{"compound": "S2 Se2 U1 Zr1", "space_group": "Pmn2₁", "method": "mBEEF", "N(E) within ~0.4 eV of E_F [states/eV per atom]": 0.628, "spin polarization ratio near the Fermi energy [%]": 96.97, "maximum local spin moment [μ_B]": 2.079}
{"compound": "FeSi-type cobalt monosilicide", "system": "substitutional Ni on the Si site, on 1 of 16 sublattice sites", "method": "r²SCAN", "lattice parameter a [Å]": 4.398, "mean distance between the dopant and its 13 nearest neighbours [Å]": 2.522, "relative change in volume per atom [%]": 1.052}
{"compound": "La3RhAg2In3", "space_group": "P-62m", "method": "PET-OMAD-S (machine-learned potential)", "formation energy per atom [eV atom⁻¹]": -0.56}
{"compound": "TiNi₁₂Sb₃ (titanium nickel antimonide)", "space_group": "P4/mmm", "method": "r²SCAN", "N(E) within ~0.4 eV of E_F [states/eV per atom]": 0.657}
{"compound": "LiSrAs (lithium strontium arsenide)", "space_group": "Pnma", "system": "(010) surface, 6.7-Å-thick slab", "method": "HSE06", "VBM depth below vacuum [eV]": 3.57}
{"compound": "gallium tantalate", "space_group": "C2/m", "system": "(001) surface, 6.4-Å-thick slab", "method": "PBEsol", "theoretical energy gap [eV]": 3.83, "experimental value": "bulk GaTaO4 (P2/c): band gap = 4.61 eV (powder, diffuse reflectance)"}
{"compound": "Cr-Pd compound CrPd₈", "space_group": "I4/mmm", "system": "(100) surface, 4.1-Å-thick slab", "method": "r²SCAN", "remark": "not the ground state", "magnetic moment per atom [μB/atom]": 0.44}
{"compound": "InGa5P4As2", "space_group": "C222", "system": "neutral P-on-Ga antisite (site 2 of 3), 24-atom cell, from the pure elements", "method": "PET-MAD-S 1.6 (machine-learned potential)", "energy of formation [eV]": 2.56}